Calculated properties

Within PET-MAD-S 1.6 (machine-learned potential), ordered Sn0.5Si0.5C (P3m1) (remark: without LO-TO splitting) is found to have a highest Γ-point phonon frequency of 901 cm^-1. Nb6TlIn (Pm-3) was studied in PET-OMat-S (machine-learned potential) (remark: without LO-TO splitting), where its highest Γ-point phonon frequency equals 184 cm^-1. Cd3ZnS3Se (R3m) (biaxially strained by +1.6% in the (10-10) plane) was studied in GGA-PBEsol (remark: without LO-TO splitting), where its highest Γ-point phonon frequency equals 282 cm^-1. wurtzite CuI was studied in GGA-PBE (remark: without LO-TO splitting), where its highest Γ-point phonon frequency equals 136 cm^-1. In experiments on CuI (F-43m), the highest zone-centre phonon is 133 cm⁻¹ (single crystal, 80 K, Raman). HfCSi4N8 (Pm) was studied in PET-OMAD-S (machine-learned potential) (remark: without LO-TO splitting), where its highest Γ-point phonon frequency equals 1157 cm^-1. Within r2SCAN+rVV10, rock salt ScP (Fm-3m) (remark: without LO-TO splitting) is found to have a highest Γ-point phonon frequency of 312 cm^-1. Within GGA-PBE, γ-TiAl (P4/mmm) (+2% uniaxial strain along [100], other dimensions held) (remark: without LO-TO splitting) is found to have a highest Γ-point phonon frequency of 288 cm^-1. V2CSi (R-3m) was studied in PET-MAD-S 1.6 (machine-learned potential) (remark: without LO-TO splitting), where its highest Γ-point phonon frequency equals 676 cm^-1.